According to PBEsol, orthorhombic ZnSiN2 (Pna21) has a V/N of 10.3 Å³/atom.

According to PET-MAD-S 1.6 (machine-learned potential), Ta4VWMn2 (P4/mmm) (+1% biaxial strain in the (001) plane) has a V/N of 15.5 Å³/atom.

At the MACE-MPA-0 (machine-learned potential) level, Ti2NbAl (P4/mmm) shows a V/N of 17.2 Å³/atom.

At the rev-vdW-DF2 level, ordered HfTaS2.5Se1.5 (P3m1) (under an applied pressure of 3 GPa) shows a V/N of 20.1 Å³/atom.

At the PBEsol level, Cd6SSe4Te (P3m1) shows a V/N of 22.7 Å³/atom.

At the BEEF-vdW level, Cr6WSi (Pm-3) shows a V/N of 12.4 Å³/atom.

At the OFR2 level, CaH2 (P42/mnm) shows a V/N of 15.2 Å³/atom. Measurements on CaH2 (Pnma) find a volume of 12.25 Å³/atom (150 K, diffraction).

At the r²SCAN level, MnTeO3 (P21/c) (remark: not the ground state) shows a V/N of 16.3 Å³/atom.

At the PBEsol level, Al3B2Sb3As2 (R3m) shows a V/N of 22.4 Å³/atom.

At the MACE-MPA-0 (machine-learned potential) level, Cu2HgAl2S5 (Cm) shows a V/N of 20.3 Å³/atom.

According to mBEEF, TaIrCu4 (F-43m) has a V/N of 12.3 Å³/atom.

At the r²SCAN level, Au3Pd4 (I4/mmm) shows a V/N of 16.2 Å³/atom.

According to rigid-ion Morse (force field), normal spinel Mg2SnO4 has a V/N of 11.6 Å³/atom.

At the PBEsol level, Cd2ZnSSe2 (Cmc21) (-1.2% [100] uniaxial strain) shows a V/N of 24.8 Å³/atom.

According to GAM, Ga3B3As4Sb2 (P3m1) (under biaxial strain of -3.6% in the (0001) plane) has a V/N of 19.6 Å³/atom.

At the PBEsol level, ordered CdGe0.5Si0.5As2 (P1) (remark: doubtful: two programs disagree under PBEsol) shows a V/N of 24.8 Å³/atom.

According to PBEsol, Li2EuGeS4 (I-42m) has a V/N of 19.6 Å³/atom.

At the SevenNet-0 (machine-learned potential) level, BiAlBr6 (R-3) shows a V/N of 31.9 Å³/atom. When BiAlBr6 (P-1) is measured, the volume is 33.22 Å³/atom (diffraction).

At the HSE06 level, Ag2SnSTe2 (P3m1) shows a V/N of 24.3 Å³/atom.

At the r²SCAN level, GdCoPb5 (P4/mmm) shows a V/N of 26.6 Å³/atom.

According to r²SCAN+D3(BJ), Hf2ZrSnS8 (P-1) (P-1 configuration) has a V/N of 22.6 Å³/atom.

According to r²SCAN, m-ZrO2 has a V/N of 11.8 Å³/atom. When it is measured, the volume is 11.88 Å³/atom (diffraction).

According to r²SCAN+D3(BJ), C4H10Cl2N10Zn (C2/c) has a V/N of 10.7 Å³/atom. When C4H10Cl2N10Zn (C2/c) is measured, the volume is 11.06 Å³/atom (120 K, diffraction).

According to PET-MAD-S 1.6 (machine-learned potential), PbGe6S2Se5 (C2/m) has a V/N of 23.4 Å³/atom.